| Compound | Symmetry | System | Functional | Result | expt. |
|---|---|---|---|---|---|
| monoclinic Ti2IrNiSi4 | Pm, monoclinic | - | r2SCAN+rVV10 | calculated electronic band gap 0.0 eV | - |
| hexagonal ordered Ni2Ge0.5Sn0.5 | P-6m2, hexagonal | at 7.5 GPa | DFT-r2SCAN | cell parameter a 4.079 Å; unit-cell parameter c 5.056 Å; density ρ 9.713 g/cm3; ⟨dNN⟩ 2.389 Å; shortest Ni nearest-neighbour distance 2.355 Å; longest Ni–X distance (X = first-shell neighbor) 2.690 Å | - |
| orthorhombic ordered Rb0.5K0.5AlF4 | Cmmm, orthorhombic | - | PET-MAD-S 1.6+D3(BJ) (machine-learned potential) | volume per atom 13 Å³ per atom | - |
| AlSb | F-43m | +4.5% biaxial strain in the (111) plane, other dimensions held | GW (G0W0@PBE) | calculated electronic band gap 1.0 eV | unstrained AlSb (F-43m): band gap = 1.6 eV |